* HfMgO3 (R-3): MACE-MPA-0 (machine-learned potential) incompressibility 143 GPa
* InNiPd2 (P4/mmm): GGA-PBEsol incompressibility 172 GPa
* In2Ga3P4As (Cm): MACE-MPA-0 (machine-learned potential) incompressibility 71 GPa
* Hg6TeS5 (P31m): GGA-PBEsol incompressibility 56 GPa
* α-O (C2/m), started as C2/m: optB86b-vdW incompressibility 6 GPa; vs experimental value: bulk modulus = 3.6 GPa (at 8 K, from the isothermal compressibility)
* Cu4PtCo2 (Imm2): SevenNet-l3i5 (machine-learned potential) incompressibility 195 GPa
* BiTh (Imma): MACE-MPA-0 (machine-learned potential) incompressibility 68 GPa
* Ni2Cu2Sn3 (Amm2): GGA-PBEsol incompressibility 101 GPa
* Al8P5Sb3 (Amm2): HSE incompressibility 75 GPa
* MgZrCoIn (F-43m): r²SCAN incompressibility 113 GPa
* Ta2W2Co (I4/mmm): r²SCAN (remark: not the ground state) incompressibility 249 GPa
* Cd5Hg2S7 (I-4m2): r²SCAN incompressibility 60 GPa